First-principles data

In4Sb2AsP [P-42m] by DFT (r2SCAN) (remark: doubtful: it includes the strain energy of another functional's geometry) → energy of formation -0.27 eV/atom
PdTe2 [P-3m1], (11-20) surface plane, film thickness 10.1 Å by DFT (PBEsol) → surface energy 0.74 J/m2
Ta [Im-3m], (111) surface plane, film thickness 7.6 Å by DFT (PBEsol) → mean distance to the nearest neighbour 2.686 Å, distance between the film's outermost nuclei 6.038 Å, shortest distance between two atoms 2.606 Å
Mg4Ag3Au [Im-3m] by DFT (PBEsol) → density of states within about 0.4 eV of the Fermi level 0.280 states/eV per atom
chalcopyrite LiGaSe2, (110) surface plane, film thickness 4.2 Å by DFT (PBEsol) → calculated band gap 2.62 eV; vs experiment: bulk LiGaSe2 (I-42d): band gap 3.3 eV (powder, diffuse reflectance)
ThTe2I2 [C2/m], 2D slab, N = 3 layers by r2SCAN+rVV10 → ionization energy 5.63 eV
YScInN3 [Imm2] by DFT (PBEsol) → mean electron mass 0.38 m_e
CuCo2BiO4 [P-1] by DFT (PBEsol) → lattice constant a 2.930 Å, lattice constant b 4.835 Å, lattice constant c 6.552 Å
L10 AuCu [P4/mmm] by DFT (PBEsol) → lattice constant a 2.840 Å, lattice constant c 3.523 Å, density 15.22 g/cm³, mean distance to the nearest neighbour 2.672 Å, shortest distance between two atoms 2.672 Å; vs experiment: a = 2.8, c = 3.67 Å (X-ray diffraction); AuCu (tetra-auricupride, P4/mmm): density 15.03 g/cm³
Zr3CN2 [Immm] by WC → density of states within about 0.4 eV of the Fermi level 0.285 states/eV per atom
LaCuSbO [P4/nmm] by DFT (PBE) → lattice constant a 4.088 Å, lattice constant c 9.988 Å
pyrite PdSe2, (001) surface plane, film thickness 9.4 Å by DFT-LDA (remark: doubtful: it includes the strain energy of another functional's geometry) → surface energy 0.50 J/m2
rock-salt BaSe [Fm-3m], (110) surface, 14.1 Å film by DFT (r2SCAN) → electron affinity 1.98 eV; vs experiment: BaSe (cubic, Fm-3m): electron affinity 0.95 eV (298 K)
MgHg3ZnTe5 [Imm2], neutral V_Hg defect (site 1 of 3), 30-atom cell, μi = μi(pure element) by PET-OMat-S+D3(BJ) (machine-learned potential) → defect formation energy 1.56 eV
BaTiSO2 [P4/mmm] by DFT (r2SCAN) → density 5.125 g/cm³, mean distance to the nearest neighbour 2.290 Å, mean distance from O to its 2 nearest neighbours 2.050 Å, mean distance from S to its 2 nearest neighbours 2.401 Å
Li2InAlS4 [I-4], neutral Li vacancy (site 2 of 2), 32-atom cell, from the pure elements by DFT (PBE) (remark: doubtful: it includes the strain energy of another functional's geometry) → defect formation energy 3.84 eV
Bi3SbTe6 [Cm], 2D slab, 1L by DFT-LDA → calculated band gap 0.90 eV
Sn2SSe3 [P3m1], P_S defect, 1 of 4 replaced by PBE+D3(BJ) (remark: doubtful) → net spin moment of the cell 0.106 μB, largest spin moment on one atom 0.019 μB
Mg8SiGe3 [Pm-3m] by DFT (r2SCAN) → calculated band gap 0.37 eV
2H-MoS2 [P6_3/mmc], neutral S_i defect, 24-atom simulation cell, S-rich chemical potentials by DFT-LDA (remark: doubtful: it includes the strain energy of another functional's geometry) → defect formation energy 1.78 eV
Fe3Co2Ni [Cmmm], (100) surface plane, film thickness 7.6 Å by DFT (PBE) → work function 4.43 eV
tetragonal CsO2 [I4/mmm], Rb_Cs defect, 1 of 8 replaced by DFT (PBEsol) (remark: doubtful) → density of states within about 0.4 eV of the Fermi level 1.273 states/eV per atom
TaWMoN3 [P3m1], neutral Ta vacancy, 24-atom cell by TPSS → density of states within about 0.4 eV of the Fermi level 0.351 states/eV per atom
Ga8P7Sb [Cm] by GFN1-xTB (tight binding) → volume 23.2 Å³/atom
InGaAl2N4 [Pm], Sn_Ga defect, 1 of 4 replaced by SevenNet-0 (machine-learned potential) → substitution energy 1.31 eV
Ti2NbMoN4 [P3m1], neutral V_N defect (next to 6 Ti), 32-atom cell, μi = μi(pure element) by DFT (PBE) → defect formation energy 3.32 eV
Al5Sb4Bi [I-4m2], Te_Bi defect, 1 of 5 replaced by DFT (PBE) → lattice constant a 4.434 Å, lattice constant c 31.44 Å, mean distance from the doped site to its 4 nearest neighbours 2.791 Å, change in volume per atom 0.585 %
Li2TaNbO6 [R3], neutral Li_Nb defect, 40-atom cell, μi = μi(pure element) by DFT (PBE) (remark: doubtful: it includes the strain energy of another functional's geometry) → defect formation energy 12.46 eV
BN [P-6m2], 2D slab, N = 3 layers by LDA (VWN) → calculated smallest direct gap 4.374 eV; vs experiment: BN (hexagonal (layered), P63/mmc): smallest direct gap 6.42 eV (film, 300 K, photocurrent excitation spectroscopy)
Pd2Pt4Ge3 [Amm2] by PET-MAD-S 1.6 (machine-learned potential) (remark: without LO-TO splitting) → top optical phonon 251 cm-1
MnSe [P6_3/mmc], (10-10) surface plane, film thickness 13.1 Å by MACE-MPA-0 (machine-learned potential) (remark: not the ground state) → surface energy 0.41 J/m2
Ge [P43212] by DFT (PBEsol) → calculated widest gap near the Fermi level 0.340 eV, calculated gap between filled and empty levels 0.340 eV